Calculated properties

HSE06 hybrid DFT gives PbF₂ in P3̄m1, trigonal a formation energy of -2.28 eV per atom. In experiments on PbF2 (alpha, Pnma), the formation enthalpy is -676.97 kJ/mol (298.15 K). r2SCAN+rVV10 gives Ba₂PCl in Pnma, orthorhombic a volume of 34.1 Å³ per atom. Experimentally, Ba2PCl (R-3m) has a volume of 35.15 Å³/atom (diffraction). r2SCAN+U gives Ca3MnAsF5 in P4/nmm a density of 3.77 g/cm³ and an energy above competing phases of -68 meV/atom. r2SCAN+rVV10 gives K₅CoO₂Te in P4/mmm, tetragonal a density of 2.71 g/cm³, an energy above competing phases of -38 meV/atom and a cohesive energy of 3.24 eV/atom. r2SCAN meta-GGA gives TlCuZrS₃ in Cmcm, orthorhombic a volume of 21.7 Å³ per atom. r2SCAN meta-GGA predicts that Cu₂Hf₃F₁₅ in P2/m, monoclinic has a density of 4.44 g/cm³, an energy above competing phases of 161 meV/atom, a cohesive energy of 5.31 eV/atom and a states at Fermi level of 0.08 per eV per atom. r2SCAN+U predicts that Sr₄NiTaO₈ in Cmcm, orthorhombic has a volume of 13.8 Å³ per atom. DD-RSH-CAM predicts that elpasolite K₂NaAlF₆ has a calculated band gap of 14.19 eV. HSE06 hybrid DFT predicts that Sr₄N₂IBr in R3̄m, rhombohedral has a calculated band gap of 2.88 eV. r2SCAN meta-GGA predicts that CsFePd3As2 in I4/mmm has a largest atomic moment of 2.91 μB, a magnetisation of 0.00 T, a size of the spin polarisation at Fermi level of 0.0 % and a lead of parallel spins over the best other order of -352 meV per magnetic atom. r2SCAN meta-GGA predicts that CaTa2O6 in Aea2 has a formation energy of -3.26 eV per atom. r2SCAN+rVV10 predicts that Ca(OH)₂ in P3̄m1, trigonal (orbitals: Ca H O) has an exfoliation energy of 29.2 meV/Å², a share of Ca s at the top of a free layer's filled states of 0.0 %, a share of Ca d at the top of a free layer's filled states of 0.0 %, a share of H s at the top of a free layer's filled states of 0.0 %, a share of O s at the top of a free layer's filled states of 0.0 % and a share of O p at the top of a free layer's filled states of 99 %. r2SCAN meta-GGA gives NiSiP₄ in P2/m, monoclinic a density of 3.88 g/cm³, an energy above competing phases of 48 meV/atom, a cohesive energy of 4.06 eV/atom and a states at Fermi level of 0.24 per eV per atom. r2SCAN meta-GGA gives TiNb4SiB2 in I4/mcm a volume of 13.9 Å³ per atom. r2SCAN+U predicts that RbFeO₂ in Ima2, orthorhombic has a largest atomic moment of 3.67 μB, a magnetisation of 0.00 T and a lead of parallel spins over the best other order of -338 meV per magnetic atom. In the lab, RbFeO2 (Pbca) shows an ordered moment of 3.925 μB (for Fe, neutron powder diffraction). r2SCAN+U+rVV10 gives Cs₂NbVBr₆ in Pmma, orthorhombic a density of 4.75 g/cm³ and an energy above competing phases of 30 meV/atom. r2SCAN+U gives MnF₃ in C2/m, monoclinic a density of 3.28 g/cm³ and an energy above competing phases of 111 meV/atom. When MnF3 (triclinic, distorted rhombohedral, P-1) is measured, the density is 3.66 g/cm³ (powder, X-ray diffraction). r2SCAN+rVV10 predicts that HgSeS₂ in P4̄2₁m, tetragonal has a mass that the first step takes up as O2 of 18.6 %. GGA-PBE gives Y₂Zr₅O₁₃ in P1, triclinic a volume of 12.2 Å³ per atom. r2SCAN+U+rVV10 predicts that RbTiCl3 in R-3c has a volume of 26.0 Å³ per atom. HSEsol gives NaSnAs in P6₃mc, hexagonal a volume of 26.7 Å³ per atom. the learned potential PET-OMATPES, at its own relaxed structure and not DFT's gives Cs7Fe2F11 in Cmmm a volume in a learned potential, at its own relaxed structure of 21.95 Å³ per atom, a formation energy in a learned potential, at its own relaxed structures of -2.734 eV per atom and an energy above rivals in a learned potential, at its own relaxed structures of 62 meV per atom. r2SCAN meta-GGA predicts that CaAu₈ in P3̄1m, trigonal has a shear modulus of 16 GPa and a Young's modulus of 46 GPa. r2SCAN+rVV10 predicts that CsP₂N₃F₂ in P31m, trigonal has a volume of 15.2 Å³ per atom. r2SCAN+rVV10 predicts that LiTi₂Cl₆ in P1̄, triclinic has a volume of 21.4 Å³ per atom. r2SCAN meta-GGA gives YFe₄B₄ in P4₂/n, tetragonal a formation energy of -0.35 eV per atom. evGW0 gives RbNa₂BO₃ in Pmmn, orthorhombic a calculated band gap of 6.85 eV. r2SCAN+rVV10 predicts that Cd₂MnBr₆ in P3̄1m, trigonal has a volume of 28.0 Å³ per atom. r2SCAN meta-GGA gives GdBC in Cmmm, orthorhombic a magnetic moment of 2.39 μB per atom. GGA-PBE predicts that Cu₅Si₂S₇ in C2, monoclinic has a magnetic moment of 0.00 μB per atom. r2SCAN meta-GGA predicts that BaSi5PN9 in P1 has a density of 3.85 g/cm³, an energy above competing phases of 60 meV/atom and a cohesive energy of 5.70 eV/atom. r2SCAN meta-GGA gives Lu₂PbC in P6₃/mmc, hexagonal a magnetic moment of 0.00 μB per atom.